Simulation summary

According to DFT-HSE06, Y2Sc5InN8 (space group Cmmm) has a computed smallest direct gap of 1.502 eV.
According to DFT-PBEsol, tetragonal Mg3F2Br4 (space group I4/mmm, No. 139) (-1.2% biaxial strain parallel to (001)) has a lattice constant a of 7.631 Å, a lattice constant c of 7.581 Å, a density of 3.239 g/cm³, a mean distance to the nearest neighbour of 2.258 Å, a shortest distance from F to its first shell of neighbours of 1.895 Å and a longest distance from F to its first shell of neighbours of 1.895 Å.
At the DFT-PBEsol level, Li2Pt (space group P63/mmc) shows a volume of 13.1 Å³/atom. In experiments on Li2Pt (P6/mmm), the volume is 13.46 Å³/atom (diffraction).
At the DFT-PBE level, Pb2SbAsTe5 (space group P3m1) shows a computed smallest direct gap of 0.255 eV.